DFT results

ZrMnGeH (P4/nmm) | r²SCAN | largest atomic magnetic moment 2.55 Bohr magnetons | saturation magnetization 0.55 T | absolute value of the spin polarization at EF 3 % | magnetic energy difference ΔE = E_other − EFM (lowest-energy other order) 35 meV per magnetic atom
GdNiC2 (Cc) | r²SCAN | largest atomic magnetic moment 6.97 Bohr magnetons | saturation magnetization 0.00 T | absolute value of the spin polarization at EF 0.0 % | magnetic energy difference ΔE = E_other − EFM (lowest-energy other order) -5 meV per magnetic atom
1:2 ordered perovskite barium nickel niobate | r2SCAN+U | largest atomic magnetic moment 1.73 Bohr magnetons | saturation magnetization 0.00 T | magnetic energy difference ΔE = E_other − EFM (lowest-energy other order) -2 meV per magnetic atom; vs experiment: ordered moment = 1.81 μB (for Ni, 2 K, neutron powder diffraction), saturation moment per atom = 0.1467 μB (polycrystal, in a saturating field, 1.4 K, high-field DC magnetization)
Zn3FeScO6 (R3m) | r2SCAN+U | largest atomic magnetic moment 3.77 Bohr magnetons | saturation magnetization 0.00 T | magnetic energy difference ΔE = E_other − EFM (lowest-energy other order) -225 meV per magnetic atom